Calculated properties

[PBEsol] Ga3 O6 Sc1 (space group P-3m1) (remark: doubtful): directionally averaged hole effective mass (harmonic mean) = 0.727 mₑ
[GLLB-SC] PbSi5N8 (space group F-43m) (remark: doubtful): directionally averaged hole effective mass (harmonic mean) = 1.038 mₑ
[PBEsol] Al1 O3 Sc1 (space group R3m), -1% uniaxial strain parallel to [11-20]: directionally averaged hole effective mass (harmonic mean) = 0.863 mₑ, strain energy = 0.783 meV atom⁻¹, uniaxial tensile stress (negative in compression) = -2.269 GPa
[r2SCAN] O5 Sn1 W1 (space group Cc), -3% [010] uniaxial strain, lateral dimensions fixed (remark: doubtful): directionally averaged hole effective mass (harmonic mean) = 6.869 mₑ, strain energy = 7.134 meV atom⁻¹
[PBE] cuprite (Cu2O): directionally averaged hole effective mass (harmonic mean) = 0.416 mₑ; vs experiment: hole mass = 0.7 m_e (cuprite, single crystal, 1.2 K, magneto-absorption up to 32 T with exciton level fit)
[r2SCAN] Al2 Ga1 N3 (space group Immm): directionally averaged hole effective mass (harmonic mean) = 0.728 mₑ
[PBE] Cl4 Hf1 (space group P2/c) (remark: doubtful): directionally averaged hole effective mass (harmonic mean) = 1.764 mₑ
[r2SCAN] O1 Rb1 Se1 Y1 (space group Pmm2) (remark: doubtful): directionally averaged hole effective mass (harmonic mean) = 0.655 mₑ
[PBEsol] GaInAl2N4 (space group P4/mmm), at 4 GPa (remark: doubtful): directionally averaged hole effective mass (harmonic mean) = 0.480 mₑ
[PBE] ordered Ga0.2Al0.8P (space group Imm2), +0.5% uniaxial strain parallel to [010]: directionally averaged hole effective mass (harmonic mean) = 0.319 mₑ, strain energy = 0.203 meV atom⁻¹, uniaxial tensile stress (negative in compression) = 0.620 GPa
[PBE] Ba2 O9 Sr1 Ti3 (space group Cmmm), -1.5% uniaxial strain parallel to [001] (remark: doubtful): directionally averaged hole effective mass (harmonic mean) = 1.201 mₑ
[PBE] SnSiC2 (space group P-4m2), +1.6% uniaxial strain along [100], other dimensions held: directionally averaged hole effective mass (harmonic mean) = 0.366 mₑ, strain energy = 3.433 meV atom⁻¹, uniaxial tensile stress (negative in compression) = 5.436 GPa